Simulation summary

GW (G₀W₀@HSE06) gives H₄GeNCl₃ in R3, No. 146 (at 2 GPa) a theoretical lowest direct bandgap of 2.658 eV. AM05 gives AuAgBa₂O₄ in C2/m, No. 12 a theoretical lowest direct bandgap of 1.208 eV. DFT-r2SCAN predicts that Zn₂LiCsP₂ in P3̄m1, No. 164 has a theoretical lowest direct bandgap of 1.450 eV. r2SCAN+D3(BJ) gives stannite-type ZnCu₂SiTe₄ (-2.4% biaxial strain in the (100) plane) a theoretical lowest direct bandgap of 0.519 eV. In experiments on unstrained ZnCu2SiTe4 (stannite, I-42m), the band gap is 1.47 eV (300 K, direct). AM05 predicts that delafossite InCuO₂ has a theoretical lowest direct bandgap of 0.715 eV. DFT-PBEsol predicts that In2Al2NP3 in Pmm2 (+1.5% uniaxial strain along [010]) has a theoretical lowest direct bandgap of 0.244 eV. DFT-HSE06 gives Al2Se2Te in I41md (-3% uniaxial strain along [100]) a theoretical lowest direct bandgap of 3.295 eV. HISS+SOC predicts that Ga₄NP₂Sb in Pmm2, No. 25 (remark: doubtful) has a theoretical lowest direct bandgap of 0.222 eV. DFT-HSE06 gives Al₂CO in P4̄m2, No. 115 a theoretical lowest direct bandgap of 2.337 eV. DD-PBE0 predicts that Zn₂CaP₂ in P3̄m1, No. 164 (+3% uniaxial strain along [11-20]) has a theoretical lowest direct bandgap of 1.390 eV. WC predicts that Ba₃S₂Se in P3̄m1, No. 164 (on the lattice of Pb3S2Se) has a theoretical lowest direct bandgap of 1.272 eV. TM gives TeO₃ in P6₃22, No. 182 a theoretical lowest direct bandgap of 0.708 eV. DFT-HSE06 gives Ca₂PF in Pmmn, No. 59 (+3% biaxial strain in the (001) plane) a theoretical lowest direct bandgap of 2.094 eV, a strain energy E_s of 12.68 meV/atom and a ⟨σ_∥⟩ (tension positive) of 2.998 GPa. DFT-PBEsol predicts that RuTaAs in F4̄3m, No. 216 has a theoretical lowest direct bandgap of 1.000 eV. DFT-PBEsol predicts that ZnBeS₂ in R3m, No. 160 (-0.8% biaxial strain in the (0001) plane) has a theoretical lowest direct bandgap of 3.188 eV. DFT-HSE06 gives ScYO₂H₂ in P4̄m2, No. 115 a theoretical lowest direct bandgap of 4.692 eV and an orientationally averaged effective hole mass (harmonic average) of 1.663 m_0. DD-RSH-CAM gives SnSiO₄ in Pmn2₁, No. 31 a theoretical lowest direct bandgap of 5.699 eV. DFT-HSE06 predicts that CdLiKS₂ in P3m1, No. 156 has a theoretical lowest direct bandgap of 2.563 eV. DFT-HSE06 gives CdSn₃SSe₃ in R3m, No. 160 (remark: doubtful: the cells may differ in a second way, such as a distortion that only some of them made, so their differences needn't come from the stated change) a theoretical lowest direct bandgap of 0.349 eV. r2SCAN0 gives C2INO in P-1 a theoretical lowest direct bandgap of 4.480 eV. DFT-HSE06 gives Cd₂CaCs₂Se₄ in C2/m, No. 12 (-3% biaxial strain in the (010) plane, other dimensions held) a theoretical lowest direct bandgap of 2.497 eV. DFT-HSE06 predicts that AuKO₂ in Cmcm, No. 63 has a theoretical lowest direct bandgap of 3.665 eV. PBEsol+D3 gives Al₂AuAgO₄ in P6̄m2, No. 187 (+2% uniaxial strain along [0001]) a theoretical lowest direct bandgap of 1.941 eV. EV93 gives Ga₂In₂S₃Se in Cm, No. 8 (+2% biaxial strain in the (100) plane) a theoretical lowest direct bandgap of 1.125 eV. N12-SX gives As₄S₃O in P1, No. 1 a theoretical lowest direct bandgap of 1.397 eV. DFT-HSE06 predicts that InSbV₂O₈ in P2, No. 3 (on the lattice of BiSbV2O8) has a theoretical lowest direct bandgap of 3.760 eV. DFT-r2SCAN predicts that tetragonal scheelite VBiO₄ in I4₁/a, No. 88 (+2% uniaxial strain along [001], other dimensions held) has a theoretical lowest direct bandgap of 2.560 eV. DD-r2SCANH+SOC gives NaBaBO3 in C2/m a theoretical lowest direct bandgap of 7.400 eV. DD-r2SCANH gives Rh2O3(II)-type Ga₂O₃ (+2% biaxial strain in the (100) plane) a theoretical lowest direct bandgap of 5.132 eV. As measured, unstrained Ga2O3 (β, C2/m) has a smallest direct gap of 4.9 eV (ARPES). LAK gives Sn₂Pb₃S₄Se in R3m, No. 160 (+0.8% biaxial strain in the (0001) plane) a theoretical lowest direct bandgap of 0.549 eV. DFT-PBEsol predicts that SrCa2S3 in P-3m1 (on the lattice of SrCa2Se3) has a theoretical lowest direct bandgap of 3.075 eV. DFT-HSE06 predicts that beta-CuCNS in P6₃mc, No. 186 has a theoretical lowest direct bandgap of 3.659 eV. When CuCNS (rhombohedral beta-CuCNS, R3m) is measured, the smallest direct gap is 3.84 eV (film, UV-vis absorption).